Calculated properties

| Compound | Space group | Functional | Result | experiment |
|---|---|---|---|---|
| Bi4Ge3O12 | I-43d | vdW-DF3-opt2 | lattice constant a 10.535 Å | a = 10.527 Å (eulytite type) |
| CdLi2GeS4 | No. 31 | LDA | energy of formation -0.9 eV/atom | - |
| γ-nickel orthosilicate | - | RPBE | spin moment of Ni 1.58 μB | Ni2SiO4 (Pnma): ordered moment 2.08 μB (for Ni, the larger of two sites' moments, at 2 K, by neutron diffraction, on a powder) |
| tetragonal thallium monoselenide | No. 140 | HSE06, corrected for spin-orbit coupling | energy of formation -0.3 eV/atom | formation enthalpy -61 kJ/mol (α, 298.15 K, electrochemical cell) |